DFT results

We ran r2SCAN meta-GGA on the (100) facet of CaY2O2 (calcium yttrium oxide) in I4/mmm, No. 139 (5.8 Å film) and found that its calculated electronic band gap is 0.0 eV. When the (100) surface of Hf2TaNbGe2 in Immm (3.8 Å film) is calculated with PET-MAD-S 1.6 (machine-learned potential), the specific surface energy is 2.3 J/m2. We ran r²SCAN+SOC on the (100) facet of Pd3Au intermetallic in I4/mmm, No. 139 (3.9 Å film) and found that its work function φ is 5.2 eV. When Pd4Au3 in Immm is calculated with HSE06 hybrid DFT, the calculated electronic band gap is 0.0 eV. We ran sX-LDA on BiBrCa4Te2 in Cccm, No. 66 and found that its threshold energy for strong absorption (10 per micrometer) is 2.251 eV, its R at 589 nm is 26.57 %, its refractive index at 589 nm is 3.094, its absorption index k at 589 nm is 0.305, its refractive index at 193 nm is 1.536 and its absorption index k at 193 nm is 1.834. We ran DFT-LDA on P_S in Cs2CdS2 (cesium cadmium sulfide) in Ibam, No. 72 (1 in 12) and found that its net spin magnetization integrated over the cell is 1 Bohr magnetons and its highest spin magnetic moment among all atomic sites is 0.860 Bohr magnetons. When Ir_Cu in roquesite (CuInS2) (1 in 8) is calculated with OFR2 (remark: doubtful: the moment doesn't fit the electron count, so bands are partly filled on this k-mesh), the net spin magnetization integrated over the cell is 1.083 Bohr magnetons and the highest spin magnetic moment among all atomic sites is 0.539 Bohr magnetons. We ran r²SCAN+D3(BJ) on a sheet of CaC12 in P6/mmm (2 layers) and found that its cleavage energy is 0.4 J/m2. When Sc_Al in paraelectric Al2BaO4 (1 in 12) is calculated with r²SCAN+D3(BJ)-ATM, the calculated largest eigenvalue gap in the neighborhood of the Fermi level is 4.454 eV and the calculated highest occupied to lowest unoccupied eigenvalue gap is 4.454 eV. As measured, Al2BaO4 (P63) has an optical gap of 6.5 eV (roughly, at 10 K, by ultraviolet excitation spectroscopy, on a powder). When neutral V_As in AsO4Ru in I4_1md, No. 109 (24-atom cell, from the pure elements) is calculated with r²SCAN+rVV10 (remark: doubtful: it includes the strain energy of another functional's geometry), the defect formation enthalpy ΔHf is 3.2 eV. When Mn3Fe4 in I4mm is calculated with DFT (PBEsol) (remark: doubtful), the bulk modulus K is 211 GPa. When Pd_Al (6-fold site) in delta-Al3Ni2 (1 in 18) is calculated with DFT (PBEsol), the ΔE_sub is 1.5 eV.